Calculated properties

formula & symmetry & system & lab value & method & remark & result \\
\hline
zinc-blende cadmium telluride & F-43m, #216 & uniaxial [110] strain of +1.5% & - & PBEsol+D3(BJ) & - & energy difference ΔE with respect to the unstrained lattice 0.859 meV per atom; uniaxial stress (tension positive) 0.570 GPa \\
MgGa$_2$SnN$_4$ & Pmm2, #25 & - & - & GGA-PBEsol & - & Debye temperature (elastic) 523.5 K \\
Ca$_3$EuSn$_8$ & P-3m1, #164 & - & - & r²SCAN & - & heat of formation -0.52 eV/atom \\
Na$_2$TiTeO$_6$ & R3, #146 & -2.4% biaxial (0001) strain at constant perpendicular cell length & - & HSE06+BSE & - & binding energy of the lowest Q = 0 exciton 1.026 eV; excitation energy of the lowest-lying bright excitonic state 3.789 eV; n$_{BSE}$(589 nm) 2.024 \\
Ca$_2$PtInN & P4/mmm, #123 & - & - & optB86b-vdW & - & theoretical bandgap energy 0.00 eV \\
LuSe$_2$ & C2/m, #12 & - & - & r²SCAN & - & mean radius of the first coordination shell around the selenium site 2.751 Å \\
NaAgLiSb & P63mc & +1% biaxial strain in the (0001) plane, other dimensions held & - & HSE06 & - & theoretical E$_g$^dir 0.369 eV; energy difference ΔE with respect to the unstrained lattice 0.944 meV per atom; mean in-plane stress σ$_∥$ (positive = tensile) 0.862 GPa \\
V$_4$AuAlC$_2$ & P-6m2, #187 & - & - & PET-OMat-S (machine-learned potential) & - & minimum optical phonon frequency ω$_{min}$ at the Γ point (imaginary modes negative) 74.63 cm⁻¹ \\
HfNb$_2$V$_3$N$_6$ & P312, #149 & - & - & HSE06 & doubtful & theoretical bandgap energy 0.00 eV \\
Cs$_2$WO$_2$S$_2$ & C2/c, #15 & (001)-plane biaxial strain: -2.25% & - & DD-RSH-CAM+SOC & - & theoretical bandgap energy 4.95 eV \\
Ca$_2$LaTaO$_6$ & R-3, #148 & pressure: 20 GPa & - & WC & - & cell volume per atom 12.7 Å³ per atom \\
Ca$_2$SnSe$_2$S & Imm2, #44 & - & - & LDA & - & cell volume per atom 24.4 Å³ per atom \\
RuPd & P-3m1 & - & - & PBEsol+DMFT & - & largest lasting magnetic moment of any d shell in the paramagnetic regime 0.140 μB; largest equal-time local magnetic moment of any d shell 1.609 μB; quasiparticle mass renormalisation 1.193 \\
CdAlAsSe & R3m & - & - & GGA-PBEsol & - & cell volume per atom 25.2 Å³ per atom \\
Sn$_2$Ge$_5$C & Cmm2, #35 & (100)-plane biaxial strain: +0.8% & - & r²SCAN & - & cell volume per atom 22.6 Å³ per atom \\
copper selenophosphate (Cu$_3$PSe$_4$) & P-43m, #215 & - & - & r²SCAN & without LO-TO splitting & highest phonon wavenumber at q = 0 (without LO–TO splitting) 319 cm⁻¹ \\
ordered Mg$_{0.5}$Hg$_{0.5}$S & P3m1, #156 & - & - & GGA-PBEsol & - & theoretical bandgap energy 0.56 eV \\
barium aluminum tantalate (Ba$_2$AlTaO$_6$) & Fm-3m, #225 & constrained to the Sr$_2$AlTaO$_6$ lattice & - & LDA & - & one-third of the trace of the high-frequency dielectric tensor 4.738; mean long-wavelength refractive index 2.177; optical anisotropy Δn (n$_e$ − n$_o$) 0.000 \\
YScCS & R3m & - & - & GGA-PBEsol & - & N(E) within ~0.2 eV of E$_F$ 0.076 states/eV per atom; modulus of rigidity (Hill average) 83.69 GPa; VRH-averaged elastic modulus E 203.9 GPa; elastic stiffness c11 229.1 GPa; elastic stiffness c12 69.83 GPa; elastic stiffness c13 65.57 GPa \\
BaSrTe2 & R-3m & - & - & GGA-PBEsol & - & E − E(P4/mmm) -15.47 meV per atom \\
Y$_2$NiZnSi$_2$ & Pmm2, #25 & - & - & r2SCAN+rVV10 & - & heat of formation -0.80 eV/atom \\
Sr$_3$S$_2$Te & P-3m1, #164 & - & - & r²SCAN & - & cell volume per atom 30.7 Å³ per atom \\
Sc$_3$CoAl$_3$Si$_2$ & P-62m, #189 & - & - & optB88-vdW & - & heat of formation -0.75 eV/atom \\
GaGeS & R-3m, #166 & - & - & SevenNet-l3i5 (machine-learned potential) & doubtful: it includes the strain energy of another functional's geometry & heat of formation -0.38 eV/atom \\
ordered CaHf$_{0.5}$Zr$_{0.5}$SbP & P2/m, #10 & - & - & PET-MAD-S 1.6 (machine-learned potential) & - & heat of formation -1.11 eV/atom \\
BaSnF6 (barium hexafluorostannate) & R-3m & uniaxial strain ε = -2% along [11-20] & - & r²SCAN & - & cell volume per atom 15.0 Å³ per atom \\
Ta4NbCN4 & P3m1 & - & - & MACE-MPA-0 (machine-learned potential) & without LO-TO splitting & highest phonon wavenumber at q = 0 (without LO–TO splitting) 511 cm⁻¹ \\
Sc$_6$PtAuIn$_4$ & I4/mmm, #139 & - & - & PET-MAD-S 1.6 (machine-learned potential) & - & cell volume per atom 21.1 Å³ per atom \\
AuN2Ti3 & P6_3/mmc, #194 & - & - & GGA-PBEsol & - & elastic stiffness c33 336.4 GPa; elastic stiffness c44 84.67 GPa; ν$_{VRH}$ 0.309; longitudinal wave velocity of the polycrystalline aggregate 6.303 km/s; S-wave velocity of the polycrystalline material 3.314 km/s; Debye temperature (elastic) 484.2 K \\
In$_7$P$_4$As$_3$ & R3m, #160 & - & - & GGA-PBEsol & doubtful: the gap is so narrow that the bands may be crossed or inverted & theoretical E$_g$^dir 0.063 eV \\
Sc$_2$PbS$_4$ & R-3m, #166 & - & Sc2PbS4 (Pnma): volume = 21.40 Å³/atom (diffraction) & HSE06+D3(BJ) & - & cell volume per atom 24.1 Å³ per atom \\
ordered CsNa$_{1.5}$Li$_{0.5}$As$_{0.5}$P$_{0.5}$ & Pm, #6 & - & - & GGA-PBEsol & - & cell volume per atom 30.4 Å³ per atom \\